Calculated properties

Q: What does r2SCAN+rVV10 give for BrCGd2 (space group R-3m)?
A: The V/N is 21.3 A^3/atom.

Q: What does PBE give for L21 Ir2MnSi?
A: The V/N is 13.7 A^3/atom.

Q: What does vdW-DF3-opt2 give for trigonal GST225?
A: The V/N is 30.0 A^3/atom.

Task: estimate the r2SCAN+rVV10 result for KCu4Si2 (space group R-3m).
Answer: V/N 17.1 A^3/atom

Q: What does r2SCAN give for BiCSm3 (space group Cmcm)?
A: The V/N is 26.0 A^3/atom.

Q: What does r2SCAN+rVV10 give for kesterite CZGeS?
A: The V/N is 18.3 A^3/atom.

Q: What does r2SCAN give for Al2Ba2CaGa2 (space group Immm)?
A: The V/N is 31.4 A^3/atom.

Task: estimate the r2SCAN result for Li2Mn4Au3 (space group C2).
Answer: V/N 15.5 A^3/atom

Task: estimate the r2SCAN+rVV10 result for BrClPd (space group P21/c).
Answer: V/N 24.4 A^3/atom

Task: estimate the r2SCAN+rVV10 result for O2RbSc (space group R-3m).
Answer: V/N 14.5 A^3/atom
In the lab, O2RbSc (P63/mmc) shows a volume of 14.63 Å³/atom (diffraction).

Task: estimate the r2SCAN result for Hg2Li2O3 (space group Cmcm).
Answer: V/N 14.9 A^3/atom

Q: What does r2SCAN+rVV10 give for BaBiF6 (space group P1)?
A: The V/N is 14.5 A^3/atom.

Q: What does r2SCAN+U give for BaF5Ti (space group Imma)?
A: The V/N is 15.8 A^3/atom.

Q: What does r2SCAN give for BC2LuMg (space group C2/m)?
A: The V/N is 13.2 A^3/atom.

Task: estimate the PBEsol result for Li14Sr2Ga3 (space group R32).
Answer: V/N 20.5 A^3/atom

Q: What does r2SCAN give for LiYCoH5 (space group P4/nmm)?
A: The V/N is 9.5 A^3/atom.